1. silver tantalate [R3̄c]: HSE06 hybrid DFT calculated E_gap 3.39 eV
2. ordered GaTe₀.₅Se₀.₅ [R3m]: r²SCAN+rVV10 calculated E_gap 0.88 eV [measured: GaTe0.5Se0.5 (alloy, monoclinic, C2/m): band gap = 1.8 eV (nanostructure, photoluminescence)]
3. I₃NbS [Pna2₁]: HSE06 hybrid DFT calculated E_gap 1.77 eV
4. S₄SnSr₃ [I4̄3m]: HSE06 hybrid DFT calculated E_gap 1.58 eV